## alpha-yttrium pyrosilicate, phosphorus at the silicon position (PSi)
the study of a defect in HSE06 (with r²SCAN's lattice and size correction) results
defect acceptor charge transition level (CTL) relative to E$_{V}$ from the HSE06 hybrid functional: 4.76 eV
HSE06 trap depth of the deepest defect level, relative to the nearest band edge: 1.79 eV
dopant donor level below the CBM (HSE06): 1.79 eV

## Te2SeO7 (Pmn21)
r²SCAN+rVV10 results
density: 4.92 g/cm3
energy relative to competing phases: 37 meV atom⁻¹
E$_{coh}$ per atom: 3.70 eV atom⁻¹
lab value: density = 4.85 g/cm³ (X-ray diffraction)

## TaMo$_{2}$O$_{6}$(110) slab (P4$_{2}$/mnm, tetragonal)
r2SCAN results
E$_{surf}$: 1.20 J m-2

## PuSn2 (I41/amd)
r2SCAN results
magnetic moment per atom: 0.00 μB/atom

## 3R-niobium disulfide(0001) slab
r²SCAN+rVV10 results
E$_{surf}$: 0.20 J m-2

## Ba$_{2}$AlGe$_{2}$(100) slab (Immm, orthorhombic)
r2SCAN results
E$_{surf}$: 0.75 J m-2

## CaAcIn(10$\bar{1}$0) slab (P6$_{3}$/mmc, hexagonal)
r2SCAN results
E$_{surf}$: 0.84 J m-2

## Bi$_{2}$P$_{4}$O$_{13}$(001) slab (C2/c, monoclinic)
r2SCAN results
ionization energy: 6.81 eV

## B2 RhBe(110) slab
r2SCAN results
hydrogen adsorption energy calculated with the r²SCAN functional: -0.79 eV
sulfur adsorption energy calculated with the r²SCAN functional: -2.293 eV
r²SCAN adsorption energy difference ΔE_H* − ΔE_S*: 1.51 eV

## WNiP$_{2}$(10$\bar{1}$2) slab (P6$_{3}$/mmc, hexagonal), non-spin-polarized
r2SCAN results
WF: 4.90 eV

## TaNb3V4O20 (Pm)
r²SCAN+rVV10 results
magnetic moment per atom: 0.00 μB/atom

## NbBr4Cl (P-1)
r²SCAN+rVV10 results
magnetic moment per atom: 0.00 μB/atom

## Ti3Te4 (C2/m)
r2SCAN results
cell volume per atom: 25.1 Å³/atom

## Cu$_{4}$Al$_{7}$SiO$_{16}$ (P2/m, monoclinic)
r²SCAN+U results
formation energy: -2.59 eV atom⁻¹

## WGa$_{31}$Sb$_{8}$As$_{24}$ (R3m, rhombohedral)
r²SCAN+rVV10 results
remark: the magnetic order is undecided
magnetic moment per atom: 0.00 μB/atom

## Y$_{6}$Cu$_{2}$Ag(100) slab (Immm, orthorhombic)
r²SCAN+rVV10 results
E$_{surf}$: 1.29 J m-2

## DyPd2P2 (I4/mmm)
r2SCAN results
remark: 4f moments left out
magnetic moment per atom: 0.00 μB/atom
lab value: saturation moment per atom = 1.6 μB (single crystal, in a saturating field, 2 K, magnetization along c)

## CaNiC (P42/mmc)
r2SCAN results
highest magnetic moment on any atom: 0.46 Bohr magnetons
μ$_{0M}$: 0.00 T
energetic preference for ferromagnetism over the lowest-lying alternative ordering: -12.6 meV per magnetic atom

## Zr$_{3}$NiAs$_{2}$ (Pnma, orthorhombic), bromine interstitial defect (Br$_{i}$)
r2SCAN results
E$_{b}$ of one added Br atom: -1.60 eV
relaxation volume of one Br interstitial: 27.7 Å3
Br-induced change in net cell magnetic moment (one atom added): 0.00 Bohr magnetons

## Sc$_{2}$PdAl (Fm$\bar{3}$m, cubic)
r2SCAN results
cell volume per atom: 18.8 Å³/atom

## Ni$_{5}$Pt$_{6}$Sn (Immm, orthorhombic)
r2SCAN results
highest magnetic moment on any atom: 1.00 Bohr magnetons
μ$_{0M}$: 0.40 T
absolute value of the spin polarization at E$_{F}$: 64 %
energetic preference for ferromagnetism over the lowest-lying alternative ordering: 18 meV per magnetic atom

## Cu3Ru4O12 (Im-3)
r2SCAN results
cell volume per atom: 10.4 Å³/atom

## CdTi(BO$_{3}$)$_{2}$ (R$\bar{3}$, rhombohedral)
HSE06 results
magnetic moment per atom: 0.00 μB/atom

## Mn$_{3}$Fe$_{5}$ (Cmmm, orthorhombic)
r2SCAN results
magnetic moment per atom: 1.98 μB/atom

## Hf3Al4C6 (R-3m), (0001) surface
r2SCAN results
WF: 4.16 eV

## cubic BaZrO3 (Pm-3m)
r²SCAN0 results
cell volume per atom: 14.6 Å³/atom
lab value: volume = 14.73 Å³/atom (diffraction)

## Sr2Sc2(B2O5)(BO3)2 (P-1)
r²SCAN+rVV10 results
magnetic moment per atom: 0.00 μB/atom

## YGeTe3 (P21/m)
r²SCAN+rVV10 results
magnetic moment per atom: 0.00 μB/atom

## diiron silicide (P$\bar{3}$m1, trigonal)
r2SCAN results
magnetic moment per atom: 0.00 μB/atom

## Ti5VCo4 (P4/mmm)
r2SCAN results
highest magnetic moment on any atom: 1.42 Bohr magnetons
μ$_{0M}$: 0.11 T
absolute value of the spin polarization at E$_{F}$: 48 %

## Mn$_{3}$Co$_{4}$Ga (I4/mmm, tetragonal)
r2SCAN results
spin polarization of the current (negative for minority spin): 84 %
smallest principal value of the plasma frequency tensor: 2.57 eV
largest plasma energy ħω_p along any direction: 3.00 eV
ρ$_{0λ}$: 16.9 10⁻¹⁶ Ω m²
resistivity times electron mean free path along the axis where the product is smallest: 15.1 10⁻¹⁶ Ω m²
ρ × λ (worst-case axis): 22.0 10⁻¹⁶ Ω m²

## Sc2HfN3 (P-3m1)
r²SCAN+rVV10 results
formation energy: -2.23 eV atom⁻¹